Computed values

pseudowollastonite (CaSiO3) (C2/c) was studied in r²SCAN, where its mean atomic volume equals 13.2 Å³ per atom. In experiments on it, the volume is 13.28 Å³/atom (diffraction). Within r2SCAN+rVV10, rhombohedral C$_2$F$_{33}$N$_2$OP$_5$ (R3m) is found to have a ρ$_{calc}$ of 2.56 g cm⁻³, a decomposition energy (negative if stable) of 26 meV atom⁻¹ and an E$_{coh}$ of 4.18 eV/atom. HfMnIr2 (Fm-3m) (double counting: fixed, kelvin: 600) was studied in r2SCAN+DMFT at 600 K with a fixed double counting, paramagnetic, where its DMFT bandgap E$_g$ in the PM phase equals 0.0 eV, its largest long-lived local moment along one axis in paramagnetic DMFT equals 3.98 μ_B and its largest instantaneous local magnetic moment along one axis from DMFT equals 4.08 μ_B. Within r2SCAN+rVV10, HgSn10As30 (R-3m) is found to have a ρ$_{calc}$ of 5.96 g cm⁻³, a decomposition energy (negative if stable) of 42 meV atom⁻¹, an E$_{coh}$ of 3.12 eV/atom and a N(E$_F$) of 0.25 per eV per atom. HgZn4BeTe6 (Cm) was studied in G₀W₀@r2SCAN (with r2SCAN's spin-orbit coupling added), where its theoretical min. direct gap (G0W0, incl. SOC) equals 1.99 eV and its theoretical energy difference between the lowest direct and fundamental quasiparticle gaps (G₀W₀ including spin–orbit coupling) equals 0.00 eV. Within r²SCAN, the (0 0 1) facet of tetragonal Al$_8$Ru$_5$ (I4/mmm) (slab: large) is found to have a F adsorption energy (r2SCAN) of -1.96 eV. Within HSE06 with spin-orbit coupling where it matters, at 300 K, tetragonal Ag$_2$BeSe$_4$Si (I$\bar{4}$) is found to have a m*$_{DOS}$,h (HSE06) of 0.88 m_e. rhombohedral CdCu$_3$Pd$_{12}$S$_7$ (R3m) was studied in r²SCAN, where its compression modulus equals 127 GPa. Ga2GeS (I-42d) was studied in r²SCAN, where its compression modulus equals 65 GPa. orthorhombic CsLaTe$_2$ (Pmmn) was studied in r2SCAN+rVV10, where its magnetization M equals 0.00 μB per atom. M-DyO$_4$Ta was studied in r²SCAN, where its static dielectric constant equals 18.7. In experiments on DyO4Ta (M'-type fergusonite, P2/a, P2/c), the static permittivity is 19.9 (ceramic, 300 K, infrared reflectivity fit). V$_{\mathrm{Sc}}^{0}$ in hexagonal BPt$_{24}$Sc$_8$ (P6$_3$mc) (Sc-rich growth conditions) was studied in r²SCAN, where its ΔE$_f$ equals 5.43 eV.